According to GGA-PBEsol, monoclinic Fe₂GaN [P2₁] ((010)-plane biaxial strain: +1%) has a lattice parameter along the a axis of 4.405 Å, a lattice parameter b of 4.612 Å, a c of 4.433 Å, a theoretical density of 7.732 g/cm3, an average distance from each atom to its closest neighbor of 1.940 Å and a shortest Ga–X distance (X in the first shell) of 2.194 Å.
According to PBE+U, orthorhombic K₃CoNiO₄ [Cmcm] has a lattice parameter along the a axis of 6.153 Å, a lattice parameter b of 9.095 Å and a c of 10.78 Å.
At the GGA-PBE level, monoclinic GaAl₃PAs₃ [Cm] (under uniaxial strain of +0.8% in the [010] direction) shows a lattice parameter along the a axis of 13.30 Å, a lattice parameter b of 4.050 Å, a c of 6.934 Å, a theoretical density of 3.672 g/cm3, an average distance from each atom to its closest neighbor of 2.436 Å and a shortest P–X distance (X in the first shell) of 2.393 Å.
According to r²SCAN, orthorhombic La₂Ag₃Cu₃Al₄ [Amm2] (under uniaxial strain of +0.8% in the [010] direction) has a lattice parameter along the a axis of 8.646 Å, a lattice parameter b of 5.461 Å, a c of 9.458 Å, a theoretical density of 6.693 g/cm3, an average distance from each atom to its closest neighbor of 2.705 Å and a shortest Ag–X distance (X in the first shell) of 2.660 Å.
According to rVV10, hexagonal BN [P6̄m2] (under 2 GPa) has a lattice parameter along the a axis of 2.512 Å, a c of 6.349 Å, a theoretical density of 2.376 g/cm3, an average distance from each atom to its closest neighbor of 1.450 Å, a shortest B–X distance (X in the first shell) of 1.450 Å and a distance from boron to the furthest atom in its first coordination sphere of 1.450 Å. In experiments on BN (cubic (c-BN), F-43m) at ambient pressure, the density is 3.49 g/cm³. In experiments on BN (α-BN, graphite type, P-6m2) at ambient pressure, a = 2.504, c = 6.674 Å.
At the GGA-PBEsol level, trigonal Co₁₁Pd₃ [P3m1] ((0001)-plane biaxial strain: -2.4%) shows a lattice parameter along the a axis of 2.495 Å, a c of 28.90 Å, a theoretical density of 10.31 g/cm3, an average distance from each atom to its closest neighbor of 2.428 Å, a shortest Co–X distance (X in the first shell) of 2.391 Å and a distance from cobalt to the furthest atom in its first coordination sphere of 2.648 Å.
At the GGA-PBE level, cubic CaRh₂O₄ [Fd3̄m] shows a lattice parameter along the a axis of 8.945 Å, a theoretical density of 5.752 g/cm3, an average distance from each atom to its closest neighbor of 2.100 Å, a shortest O–X distance (X in the first shell) of 2.077 Å and a distance from oxygen to the furthest atom in its first coordination sphere of 2.237 Å.
According to GGA-PBEsol, rhombohedral YSc₂InN₄ [R3̄m] has a lattice parameter along the a axis of 3.279 Å, a c of 31.71 Å, a theoretical density of 5.900 g/cm3, an average distance from each atom to its closest neighbor of 2.284 Å, a shortest Y–X distance (X in the first shell) of 2.372 Å and a distance from yttrium to the furthest atom in its first coordination sphere of 2.372 Å.
At the rev-vdW-DF2 level, trigonal Ca₃SnI₈ [P3m1] shows a lattice parameter along the a axis of 4.469 Å, a c of 27.95 Å, a theoretical density of 4.309 g/cm3, an average distance from each atom to its closest neighbor of 3.149 Å, a shortest I–X distance (X in the first shell) of 3.132 Å and a distance from iodine to the furthest atom in its first coordination sphere of 3.199 Å.
At the PBE+D3(BJ) level, trigonal Pt₃SSe₃Te₂ [P3m1] ((0001)-plane biaxial strain: +0.5%) shows a lattice parameter along the a axis of 3.863 Å, a c of 14.52 Å, a theoretical density of 9.819 g/cm3, an average distance from each atom to its closest neighbor of 2.562 Å, a shortest Te–X distance (X in the first shell) of 2.625 Å and a distance from tellurium to the furthest atom in its first coordination sphere of 2.635 Å.
According to r2SCAN+D3(BJ), monoclinic HfZrTa₂Se₈ [P2/m] ((001)-plane biaxial strain: +3%) has a lattice parameter along the a axis of 6.469 Å, a lattice parameter b of 3.713 Å, a c of 12.27 Å, a theoretical density of 7.117 g/cm3, an average distance from each atom to its closest neighbor of 2.631 Å and a shortest Zr–X distance (X in the first shell) of 2.694 Å.
At the rev-vdW-DF2 level, monoclinic WMo₃S₃Te₅ [Pm] shows a lattice parameter along the a axis of 5.830 Å, a lattice parameter b of 3.393 Å, a c of 13.95 Å, a theoretical density of 7.262 g/cm3, an average distance from each atom to its closest neighbor of 2.542 Å and a conventional unit cell angle β of 92.20 deg.
According to GGA-PBEsol, delafossite CuRhO2 [R-3m] (-1.5% biaxial strain in the (0001) plane) has a lattice parameter along the a axis of 3.024 Å, a c of 17.16 Å, a theoretical density of 7.273 g/cm3, an average distance from each atom to its closest neighbor of 1.880 Å, a shortest Rh–X distance (X in the first shell) of 2.027 Å and a distance from rhodium to the furthest atom in its first coordination sphere of 2.027 Å. Experimentally, unstrained CuRhO2 (R-3m) has a = 3.082, c = 17.094 Å (powder X-ray diffraction at room temperature).
According to PBE+D3(BJ), trigonal HfTe₂ [P3̄m1] has a lattice parameter along the a axis of 3.889 Å, a c of 6.567 Å, a theoretical density of 8.375 g/cm3, an average distance from each atom to its closest neighbor of 2.872 Å, a shortest Te–X distance (X in the first shell) of 2.872 Å and a distance from tellurium to the furthest atom in its first coordination sphere of 2.872 Å. In the lab, it shows a = 3.951, c = 6.658 Å.
At the GGA-PBEsol level, tetragonal WSiC₂ [I4̄2d] shows a lattice parameter along the a axis of 4.624 Å, a c of 8.665 Å, a theoretical density of 8.461 g/cm3, an average distance from each atom to its closest neighbor of 1.927 Å, a shortest Si–X distance (X in the first shell) of 1.890 Å and a distance from silicon to the furthest atom in its first coordination sphere of 1.890 Å.
According to GGA-PBEsol, TaNbP2 [Pc] (-0.75% biaxial strain in the (001) plane) has a lattice parameter along the a axis of 4.655 Å, a lattice parameter b of 4.655 Å, a c of 6.141 Å, a theoretical density of 9.056 g/cm3, an average distance from each atom to its closest neighbor of 2.509 Å and a shortest Nb–X distance (X in the first shell) of 2.508 Å.
At the GGA-PBE level, orthorhombic TaVCr₂Co₂ [Amm2] shows a lattice parameter along the a axis of 7.905 Å, a lattice parameter b of 4.739 Å and a c of 8.058 Å.
At the GGA-PBEsol level, monoclinic AlBAs₂ [Cm] ((001)-plane biaxial strain: +0.5%) shows a lattice parameter along the a axis of 14.73 Å, a lattice parameter b of 3.459 Å, a c of 10.73 Å, a theoretical density of 4.119 g/cm3, an average distance from each atom to its closest neighbor of 2.146 Å and a shortest As–X distance (X in the first shell) of 1.963 Å.
At the r²SCAN level, monoclinic LuScTa₂O₈ [Cm] shows a lattice parameter along the a axis of 13.14 Å, a lattice parameter b of 3.932 Å, a c of 6.946 Å, a theoretical density of 6.862 g/cm3, an average distance from each atom to its closest neighbor of 1.952 Å and a conventional unit cell angle β of 106.9 deg.
According to r²SCAN, HfZr2N3 [P-3m1] (+1% uniaxial strain along [11-20]) has a lattice parameter along the a axis of 3.169 Å, a c of 16.38 Å, a theoretical density of 9.332 g/cm3, an average distance from each atom to its closest neighbor of 2.270 Å, a shortest N–X distance (X in the first shell) of 2.254 Å and a distance from nitrogen to the furthest atom in its first coordination sphere of 2.311 Å.
According to rev-vdW-DF2, orthorhombic Sn₂NF [Pmn2₁] (under uniaxial strain of -2% in the [100] direction) has a lattice parameter along the a axis of 3.410 Å, a lattice parameter b of 9.299 Å, a c of 4.707 Å, a theoretical density of 6.018 g/cm3, an average distance from each atom to its closest neighbor of 2.244 Å and a shortest F–X distance (X in the first shell) of 2.311 Å.
At the PBE+D3(BJ) level, gray tin (Sn) shows a lattice parameter along the a axis of 6.573 Å, a theoretical density of 5.553 g/cm3, an average distance from each atom to its closest neighbor of 2.846 Å and a shortest distance between tin and a neighbouring atom of 2.846 Å. As measured, it has a = 6.489 Å (gray, 298 K) and a density of 5.75 g/cm³ (grey tin, 293 K).
According to PBE+D3(BJ), Zn2Cd3Sn3O8 [P4mm] (at 1 GPa) has a lattice parameter along the a axis of 4.003 Å, a c of 15.42 Å, a theoretical density of 6.400 g/cm3, an average distance from each atom to its closest neighbor of 2.163 Å, a shortest Sn–X distance (X in the first shell) of 2.236 Å and a distance from tin to the furthest atom in its first coordination sphere of 2.297 Å.
According to GGA-PBE, α-MnS (under 6 GPa) (remark: not the ground state) has a lattice parameter along the a axis of 4.954 Å, a theoretical density of 4.753 g/cm3, an average distance from each atom to its closest neighbor of 2.477 Å, a shortest Mn–X distance (X in the first shell) of 2.477 Å, a distance from manganese to the furthest atom in its first coordination sphere of 2.477 Å and a volume change of -7.738 %. Experiment gives MnS (Fm-3m) at ambient pressure a density of 3.93 g/cm³ (295 K). Experiment gives MnS (NaCl type, Fm-3m) at ambient pressure a = 5.222 Å (powder, 301 K, X-ray diffraction).
According to rev-vdW-DF2, an isolated sheet of SnGeS₂ (+0.75% in-plane uniaxial strain perpendicular to the shortest lattice vector) has a lattice parameter along the a axis of 3.850 Å, a lattice parameter b of 4.345 Å, an average distance from each atom to its closest neighbor of 2.500 Å, a height difference Δz between the highest and lowest atoms of 8.262 Å, a shortest Sn–X distance (X in the first shell) of 2.620 Å and a distance from tin to the furthest atom in its first coordination sphere of 2.671 Å.
At the GGA-PBEsol level, tetragonal SbTaO₄ [I4̄m2] shows a lattice parameter along the a axis of 3.964 Å, a c of 11.41 Å, a theoretical density of 6.791 g/cm3 and an average distance from each atom to its closest neighbor of 2.024 Å. As measured, SbTaO4 (stibiotantalite, Pna21) has a density of 7.53 g/cm³ (calculated from X-ray cell).
According to GGA-PBEsol, rhombohedral Ga₈P₇As [R3] ((0001)-plane biaxial strain: -2%) has a lattice parameter along the a axis of 9.263 Å, a c of 11.69 Å, a theoretical density of 4.872 g/cm3, an average distance from each atom to its closest neighbor of 2.326 Å, a shortest P–X distance (X in the first shell) of 2.314 Å and a distance from phosphorus to the furthest atom in its first coordination sphere of 2.394 Å.
At the GGA-PBE level, Li4Au3Cu3Ge2 [Cm] (+3.6% biaxial strain in the (010) plane) shows a lattice parameter along the a axis of 8.936 Å, a lattice parameter b of 5.319 Å, a c of 9.480 Å, a theoretical density of 7.520 g/cm3, an average distance from each atom to its closest neighbor of 2.691 Å and a shortest Ge–X distance (X in the first shell) of 2.529 Å.
According to GGA-PBEsol, hexagonal Li₂NF [P6̄m2] (under 5 GPa) has a lattice parameter along the a axis of 2.951 Å, a c of 8.700 Å, a theoretical density of 2.372 g/cm3 and an average distance from each atom to its closest neighbor of 1.824 Å.
At the GGA-PBE level, orthorhombic BaPbZr₂O₆ [Pmm2] ((010)-plane biaxial strain: -3%) shows a lattice parameter along the a axis of 4.079 Å, a lattice parameter b of 8.574 Å, a c of 4.120 Å, a theoretical density of 7.179 g/cm3, an average distance from each atom to its closest neighbor of 2.177 Å and a shortest Ba–X distance (X in the first shell) of 2.866 Å.
According to PBE+U, La4Mn3O12 [R-3] has a lattice parameter along the a axis of 5.492 Å and a c of 26.26 Å.
At the GGA-PBEsol level, ReMoO6 [P4/mmm] shows a lattice parameter along the a axis of 3.764 Å, a c of 7.542 Å, a theoretical density of 5.875 g/cm3, an average distance from each atom to its closest neighbor of 1.870 Å, a shortest Mo–X distance (X in the first shell) of 1.882 Å and a distance from molybdenum to the furthest atom in its first coordination sphere of 1.922 Å.